First-principles data

TiZr₂HfO₈ (space group P4̄2m), [001] axis strained uniaxially by +1.5% | PBEsol | volume 10.8 Å³ per atom
Sn3GeO8 (space group C2/m), +3% biaxial strain in the (001) plane | rigid-ion Morse (force field) | energy relative to the unstrained cell 21.62 meV/atom | mean in-plane stress, positive in tension 9.900 GPa
PbIn₄I₆ (space group Pbam) | PBE (remark: doubtful: it includes the strain energy of another functional's geometry) | formation energy -0.61 eV per atom
μ-Nb6Fe7 (space group R-3m), +1% biaxial strain in the (0001) plane | PBE | net magnetic moment 0.67 μB per atom
Ru₅Nb₃MoTi (space group Pm), [100] axis strained uniaxially by +3% | PBE | computed band gap 0.00 eV
K4AgAuP2 (space group C2/m), C2/m order with 100% unlike pairs | PBEsol | volume 27.2 Å³ per atom
FeHfSr₂O₆ (space group Fm3̄m), biaxial ε∥ = -1.6%, (001) plane | AM05 | net magnetic moment 0.20 μB per atom
MgSiN₂ (space group P3m1), lattice parameters set to MgGeN₂ values | HSEsol | computed band gap 2.24 eV [experiment: unstrained MgSiN2 (Pna21): band gap = 5.6 eV (X-ray emission and absorption)]
RbLaAu4O8 (space group I-4), -3.6% biaxial strain in the (001) plane, other dimensions held | WC (remark: doubtful: the k-points may have missed a band edge, or a crossing of bands) | mean electron effective mass 1.14 electron masses
FeMnV₂ (space group P4/mmm) | SevenNet-l3i5 (machine-learned potential) | shear modulus (Hill average) 41.20 GPa | Young's modulus (Hill average) 117.1 GPa | elastic constant C11 333.0 GPa | elastic constant C12 228.3 GPa | elastic constant C13 201.0 GPa | elastic constant C33 300.7 GPa
In₄Te₂SeS (space group P3m1) | r2SCAN+D3(BJ)-ATM+SOC | volume 32.0 Å³ per atom
ordered ZnSe₀.₅Te₀.₅ (space group P3m1) | LDA | elastic Debye temperature 251.6 K
6H-CdI₂ (space group P3̄m1) | PBE+D3(BJ) | volume 35.6 Å³ per atom [experiment: CdI2 (P3m1): volume = 35.47 Å³/atom (diffraction)]
ordered In₀.₇₅Ga₀.₂₅P (space group Cm), +1.5% biaxial strain in (001), no Poisson relaxation | PBE | mean electron effective mass 0.04 electron masses
Hf2ZrSnSe8, sheet, -0.5% biaxial strain in its plane | PET-OMat-S (machine-learned potential) | energy relative to the unstrained cell 0.481 meV/atom | mean in-plane stress, positive in tension -0.371 N/m
CoPt2Cu (space group P-6m2) | EAM (force field) (remark: without LO-TO splitting) | highest zone-center phonon frequency 266 cm⁻¹
Al₉WTi₂ (space group P4/mmm), [001] axis strained uniaxially by -2.4% | r²SCAN | density of states within about 0.4 eV of the Fermi level 0.563 states/eV per atom
Ta₂LiKO₆ (space group Pmm2), [010] axis strained uniaxially by +1.6% | PBE | mean electron effective mass 0.49 electron masses
Si₂GeN₄ (space group P1) | r²SCAN | lowest optical phonon at the zone centre (negative if imaginary) 152.5 cm⁻¹ | mean electronic relative permittivity 4.258 | long-wavelength refractive index (mean over directions) 2.063
Ge₂Ga₂Te₅ (space group R3m), biaxial ε∥ = -0.75%, (0001) plane | LDA | energy relative to the unstrained cell 0.939 meV/atom | mean in-plane stress, positive in tension -0.753 GPa
AlSb2PTe5 (space group P3m1) | rev-vdW-DF2 | volume 28.8 Å³ per atom
Ta₃VP₄ (space group Pmm2) | PBEsol | computed band gap 0.00 eV
ordered NbS₁.₅Te₀.₅ (space group P3m1) | r²SCAN | density of states within about 0.2 eV of the Fermi level 0.907 states/eV per atom
GeScSbTe₄ (space group R3m), biaxial ε∥ = +0.8%, (0001) plane | LDA (remark: doubtful) | density of states within about 0.2 eV of the Fermi level 0.083 states/eV per atom
delafossite CuEuO₂ | PBE | net magnetic moment 1.50 μB per atom
Mo₃WS₄Se₄ (space group P3m1), biaxial ε∥ = +2%, (0001) plane | GFN1-xTB (tight binding) (remark: doubtful: it relaxed to a cell whose proportions differ from the given one's by over 8%) | mean electron effective mass 0.87 electron masses
WTe₂, freestanding sheet | r²SCAN | mean in-plane Young's modulus of the sheet 91.34 N/m
Ti₂LaNaO₆ (space group P4/mmm), [110], [001] shear strain component = +1.12% | MACE-MPA-0 (machine-learned potential) | energy relative to the unstrained cell 0.405 meV/atom | shear stress 0.968 GPa
RuNiAl2 (space group P4/mmm) | PET-OMat-S (machine-learned potential) | volume 12.9 Å³ per atom
α-NaOH (space group Cmcm), +4.5% biaxial strain in the (001) plane | r²SCAN | volume 11.1 Å³ per atom [experiment: unstrained NaOH (P21/m): volume = 10.98 Å³/atom (diffraction)]
ordered Sc₀.₅In₀.₅N (space group R3̄m) | LDA | mean electron effective mass 0.70 electron masses
Ni₆PtFe (space group Pmm2), biaxial ε∥ = +1%, (001) plane | PBEsol | lattice constant a 4.119 Å | lattice constant b 5.084 Å | lattice constant c 4.307 Å | density 11.10 g/cm³ | mean distance to the nearest neighbour 2.477 Å | shortest distance from Fe to its first shell of neighbours 2.470 Å